At the DFT-PBEsol level, ordered CdS0.8Se0.2 (R3m) (remark: doubtful: the differences between the cells may be largely numerical noise or rounding) shows an orientationally averaged effective hole mass (harmonic average) of 0.289 m0.

According to DFT-PBE, HfWAl (P-6m2) has a volume of 17.9 Å3/atom.

At the DFT-PBE level, AlInAsP (Pmm2) (on the lattice of InGaAsP) shows a calculated smallest direct gap of 1.111 eV.

At the HSE06@PBE level, Hg2MgS3 (P3m1) shows a calculated smallest direct gap of 1.185 eV.

According to PW91, wurtzite ZnTe has a volume of 29.2 Å3/atom. As measured, it has a volume of 27.59 Å³/atom (diffraction).

At the LAK level, HfPbSb2S2 (P4mm) (remark: doubtful: it includes the strain energy of another functional's geometry) shows an enthalpy of formation of -0.56 eV/atom.

According to DFT-PBEsol, GaScMgO4 (R3m) (-1.6% biaxial strain in the (0001) plane) has a calculated band-gap energy of 3.32 eV.

According to DFT-PBEsol, GaFeO3 (R32) has a calculated smallest direct gap of 0.814 eV. In the lab, GaFeO3 (rhombohedral, R3c) shows a band gap of 2.26 eV (film, nanostructure, UV-vis absorption).